DFT results

compound	symmetry	experimental value	functional	result
AgGa2	Fm-3m	-	DFT-r2SCAN	atomic volume 19.3 Å3/atom
LiPt4In4	R-3m, No. 166	-	DFT-r2SCAN	magnetic moment per atom 0.00 μ_B/atom
2H-WSe2	-	WSe2 (1H monolayer, P63/mmc): hole mass 0.4 m_e (monolayer, doped, scanning SET compressibility)	DFT-r2SCAN	electron DOS mass 1.65 m₀; minimum directional electron effective mass 0.47 m₀; electron effective mass in the heaviest direction 0.53 m₀; interband spacing to the next-higher band at the electron band edge 0.88 eV; r²SCAN hole DOS mass mdh 0.85 m₀; lowest hole effective mass in any crystal direction 0.77 m₀
trigonal LiNbO3	-	refractive index 2.15 (at 1300 nm), size of the birefringence 0.09 (single crystal, at 589 nm)	r2SCAN, of the electrons alone, at long wavelengths	refractive index 2.214; double refraction 0.057
Li4Ni3Zn3	R3m, No. 160	-	DFT-r2SCAN	heat of formation -0.12 eV atom⁻¹
Ba4Hf3PoO12	P4/mbm	-	a calculation of effective masses (r2SCAN on HSE06's structure, without spin-orbit coupling)	lowest hole effective mass in any crystal direction 0.16 m₀; mh* along the heaviest direction 27.29 m₀; vertical energy spacing from the valence band edge to the next band below 2.44 eV; minimum energy separation to the next conduction band for states near the CBM 0.00 eV; smallest separation ΔE_min to the next band for near-edge hole states 2.33 eV; energy separation between the CBM and the opposite-spin conduction band edge 0.00 eV
ZrOSe	P213, No. 198	-	r2SCAN+rVV10	heat of formation -2.67 eV atom⁻¹
AlSnO3	P-31m	-	r2SCAN+rVV10 with independent particles and G0W0's gap, where absorption reaches 1 per μm	photon energy at α = 1 × 10⁴ cm⁻¹ 4.43 eV